K3B6O10Br (space group R3m) (on the r2SCAN structure) was studied in G0W0 from r²SCAN, plus r²SCAN's shift by spin-orbit coupling, where its computed least direct gap equals 8.46 eV.

Measurements on NiTiO3 (R-3) find a saturation moment per atom of 0.446 μB (in a saturating field, 1.5 K, pulsed-field magnetisation). Within DFT (PBE), ilmenite NiTiO3 (remark: in its own antiferromagnetic order) is found to have a magnetic moment of 0.0 μB per atom.

B33 ZrPt was studied in r²SCAN+D4, where its lattice constant a equals 3.431 Å, its lattice constant b equals 10.377 Å and its lattice constant c equals 4.275 Å.

tetragonal Hf2Au (space group I4/mmm, no. 139) was studied in optB88-vdW, where its formation energy equals -0.5 eV per atom.

When Tl3PS4 (Pnma) is measured, a = 8.733, b = 10.849, c = 8.959 Å (diffraction, on the paper's own axes). Within BLYP, orthorhombic Tl3PS4 (space group Pnma, no. 62) (remark: it relaxed far from the starting structure) is found to have a lattice constant a of 9.781 Å, a lattice constant b of 11.824 Å and a lattice constant c of 9.550 Å.

Experimentally, MnPSe3 (R-3) has an optical gap of 2.27 eV (at an unstated temperature, by optical absorption). rhombohedral MnPSe3 (space group R-3, no. 148) (geometry: r2SCAN-rVV10) was studied in PBEsol+DMFT at 600 K, paramagnetic, where its computed band gap equals 2.0 eV.

Within optB88-vdW, 2-MnP4 (space group P-1, no. 2) is found to have a formation energy of -0.4 eV per atom.

When KClO4 (Pnma) is measured, the formation enthalpy is -432.75 kJ/mol, or -0.74753 eV/atom (298 K). KClO4 (space group Pnma) was studied in HSE06+D3, where its formation energy equals -0.7 eV per atom.